| Compound | Symmetry | System | measured | Theory | Calculated band gap [eV] |
|---|---|---|---|---|---|
| AuHf4GeC2 | P-6m2 | +1.5% biaxial strain in the (0001) plane | - | DFT-HSE06 | 0.00 |
| Pd3TaSi5 | Imm2 | on the lattice of TaNi3Si5 | - | DFT (LDA) | 0.00 |
| CdZnSe2 | R3m | - | CdZnSe2 (alloy, F-43m): band gap = 2.1 eV (experimental value quoted from Adachi's 2009 compilation) | DFT-HSE06 | 1.75 |
| Ga5C3N | P6_3mc | - | - | r²SCANh | 1.24 |
| SnGa2ZnO6 | R3 | - | - | DFT-HSE06 | 3.74 |
| Ni2TiLaGe2 | P-3m1 | - | - | SCAN | 0.00 |
| GaInB2As4 | Cm | at 10 GPa | - | r²SCANh | 0.76 |
| Cu3NbTi2 | Amm2 | - | - | DFT-r2SCAN | 0.00 |
| ScLaOSe2 | P4/nmm | on the lattice of LaInOSe2 | - | PBE0 | 1.75 |
| BiMgKI6 | P312 | +0.5% biaxial strain in the (0001) plane | - | r²SCAN+rVV10 | 3.05 |
| Cr3NbTi2N6 | P3m1 | - | - | TASK | 0.00 |
| C7H6ClNO2 | P-1 | at 3 GPa | - | DFT-r2SCAN | 3.65 |
| BiCsS2 | R3m | - | BiCsS2 (γ): band gap = 1.1 eV | evGW0@PBEsol | 1.99 |
| YNiSi | I41md | - | - | DFT-HSE06 | 0.00 |
| Ag3GeF7 | R3m | -3% uniaxial strain along [11-20] | - | GW (G₀W₀@HSE06) | 3.92 |
| Ni2FeV | P4/mmm | +1% biaxial strain in the (001) plane | - | PBEsol+DMFT | 0.00 |